First-principles data

At the DFT (PBEsol) level, wurtzite MgS shows a lattice thermal conductivity at 300 K, averaged over x, y and z of 29.67 W/(m·K), a phonon thermal conductivity κ_ph in the plane normal to c at 300 K of 29.28 W/(m·K), a lattice thermal conductivity κ_L along c at 300 K of 30.45 W/(m·K) and a mean phonon thermal conductivity κ_ph at 300 K, excluding phonon-isotope scattering of 31.01 W/(m·K).

According to PET-MAD-S 1.6+D3(BJ) (machine-learned potential), Zn₆Se₅O in P31m has a lattice thermal conductivity at 300 K, averaged over x, y and z of 9.596 W/(m·K), a phonon thermal conductivity κ_ph in the plane normal to c at 300 K of 9.561 W/(m·K), a lattice thermal conductivity κ_L along c at 300 K of 9.667 W/(m·K) and a mean phonon thermal conductivity κ_ph at 300 K, excluding phonon-isotope scattering of 9.974 W/(m·K).

According to PET-OMAD-S (machine-learned potential), SnSi2 in I-4m2 (at 6 GPa) has a lattice thermal conductivity at 300 K, averaged over x, y and z of 17.68 W/(m·K), a phonon thermal conductivity κ_ph in the plane normal to c at 300 K of 21.03 W/(m·K) and a mean phonon thermal conductivity κ_ph at 300 K, excluding phonon-isotope scattering of 18.94 W/(m·K).

According to r2SCAN meta-GGA, CdZnTe2 in R3m (remark: doubtful) has a lattice thermal conductivity at 300 K, averaged over x, y and z of 4.433 W/(m·K), a lattice thermal conductivity κ_L along c at 300 K of 3.672 W/(m·K) and a mean phonon thermal conductivity κ_ph at 300 K, excluding phonon-isotope scattering of 4.519 W/(m·K). In experiments on Cd0.5Zn0.5Te (alloy, F-43m), the thermal conductivity is 2.473 W/(m K) (295 K, photopyroelectric diffusivity and effusivity).

At the r2SCAN meta-GGA level, the hafnium zirconium oxide HfZrO₄ in I4₁/a shows a lattice thermal conductivity at 300 K, averaged over x, y and z of 3.353 W/(m·K), a phonon thermal conductivity κ_ph in the plane normal to c at 300 K of 3.610 W/(m·K), a lattice thermal conductivity κ_L along c at 300 K of 2.839 W/(m·K) and a mean phonon thermal conductivity κ_ph at 300 K, excluding phonon-isotope scattering of 3.357 W/(m·K).

At the DFT (PBEsol) level, the gallium telluride Ga₂Te₃ in Imm2 (remark: doubtful: two programs disagree under PBEsol) shows a lattice thermal conductivity at 300 K, averaged over x, y and z of 2.561 W/(m·K) and a mean phonon thermal conductivity κ_ph at 300 K, excluding phonon-isotope scattering of 2.606 W/(m·K). As measured, Ga2Te3 (sphalerite, F-43m) has a thermal conductivity of 0.469 W/(m K) (300 K, lattice part).

According to PET-OMat-S (machine-learned potential), Al₄N₂PAs in I-4 has a lattice thermal conductivity at 300 K, averaged over x, y and z of 37.63 W/(m·K), a phonon thermal conductivity κ_ph in the plane normal to c at 300 K of 39.56 W/(m·K), a lattice thermal conductivity κ_L along c at 300 K of 33.78 W/(m·K) and a mean phonon thermal conductivity κ_ph at 300 K, excluding phonon-isotope scattering of 37.64 W/(m·K).

According to PET-MAD-S 1.6 (machine-learned potential), Ga3AlP4 in Amm2 has a lattice thermal conductivity at 300 K, averaged over x, y and z of 45.58 W/(m·K) and a mean phonon thermal conductivity κ_ph at 300 K, excluding phonon-isotope scattering of 47.00 W/(m·K).

At the PET-OMat-S+D3(BJ) (machine-learned potential) level, the aluminum nitride AlN in P4₂/mnm shows a lattice thermal conductivity at 300 K, averaged over x, y and z of 218.4 W/(m·K), a phonon thermal conductivity κ_ph in the plane normal to c at 300 K of 186.8 W/(m·K), a lattice thermal conductivity κ_L along c at 300 K of 281.6 W/(m·K) and a mean phonon thermal conductivity κ_ph at 300 K, excluding phonon-isotope scattering of 218.7 W/(m·K). In experiments on AlN (P63mc), the thermal conductivity is 180 W/(m K) (ceramic, sintered), the thermal conductivity is 260 W/(m K) (ceramic, >99.8% purity) and the thermal conductivity is 170 W/(m K) (manufacturer's data).

According to PET-MAD-S 1.6 (machine-learned potential), wurtzite SiC (+0.5% uniaxial strain along [11-20]) has a lattice thermal conductivity at 300 K, averaged over x, y and z of 436.9 W/(m·K), a phonon thermal conductivity κ_ph in the plane normal to c at 300 K of 458.8 W/(m·K), a lattice thermal conductivity κ_L along c at 300 K of 393.1 W/(m·K) and a mean phonon thermal conductivity κ_ph at 300 K, excluding phonon-isotope scattering of 479.7 W/(m·K). Experiment gives SiC (6H, P63mc) a thermal conductivity of 4.9 W/(cm K) (293 K, doping 1e17 cm-3). Experiment gives unstrained SiC (6H, P63mc) a thermal conductivity of 273 W/(m K) (single crystal, along c, 300 K, semi-insulating). Experiment gives unstrained SiC (α, P63mc) a thermal conductivity of 490 W/(m K) (in the basal plane).

At the PET-OMat-S+D3(BJ) (machine-learned potential) level, 1T-HfS₂ shows a lattice thermal conductivity at 300 K, averaged over x, y and z of 11.18 W/(m·K), a phonon thermal conductivity κ_ph in the plane normal to c at 300 K of 15.27 W/(m·K), a lattice thermal conductivity κ_L along c at 300 K of 3.002 W/(m·K) and a mean phonon thermal conductivity κ_ph at 300 K, excluding phonon-isotope scattering of 11.26 W/(m·K).

According to DFT (PBEsol), the tin hafnium oxide SnHf₃O₈ in Immm (remark: doubtful: two programs disagree under PBEsol) has a lattice thermal conductivity at 300 K, averaged over x, y and z of 18.07 W/(m·K) and a mean phonon thermal conductivity κ_ph at 300 K, excluding phonon-isotope scattering of 18.22 W/(m·K).

At the PET-OMAD-S+D3(BJ) (machine-learned potential) level, the magnesium telluride MgTe in R-3m shows a lattice thermal conductivity at 300 K, averaged over x, y and z of 4.161 W/(m·K), a phonon thermal conductivity κ_ph in the plane normal to c at 300 K of 5.241 W/(m·K), a lattice thermal conductivity κ_L along c at 300 K of 2.000 W/(m·K) and a mean phonon thermal conductivity κ_ph at 300 K, excluding phonon-isotope scattering of 4.259 W/(m·K).

At the PET-OMAD-S (machine-learned potential) level, TaNO in I4₁md shows a lattice thermal conductivity at 300 K, averaged over x, y and z of 9.074 W/(m·K), a phonon thermal conductivity κ_ph in the plane normal to c at 300 K of 11.45 W/(m·K), a lattice thermal conductivity κ_L along c at 300 K of 4.325 W/(m·K) and a mean phonon thermal conductivity κ_ph at 300 K, excluding phonon-isotope scattering of 9.077 W/(m·K).

According to DFT (PBEsol), Mg₄SSe₃ in Pm-3m (+1.6% uniaxial strain along [110]) (remark: doubtful: the k-mesh, or the interpolation on it, may be too coarse) has a lattice thermal conductivity at 300 K, averaged over x, y and z of 6.489 W/(m·K) and a mean phonon thermal conductivity κ_ph at 300 K, excluding phonon-isotope scattering of 6.587 W/(m·K).

According to PET-OMat-S (machine-learned potential), the gallium aluminum nitride GaAl₃N₄ in P-43m (at 20 GPa) has a lattice thermal conductivity at 300 K, averaged over x, y and z of 161.3 W/(m·K) and a mean phonon thermal conductivity κ_ph at 300 K, excluding phonon-isotope scattering of 173.7 W/(m·K).